First-principles data

At the an estimate of Ce³⁺'s light (PBEsol ΔSCF and a learned potential's force constants) level, Ba₂Zn₂ClF₇ (No. 11) shows an estimated Ce³⁺ Stokes shift of 0.13 eV and an estimated spectral width of each of the two luminescence bands of trivalent cerium at room temperature of 141 meV.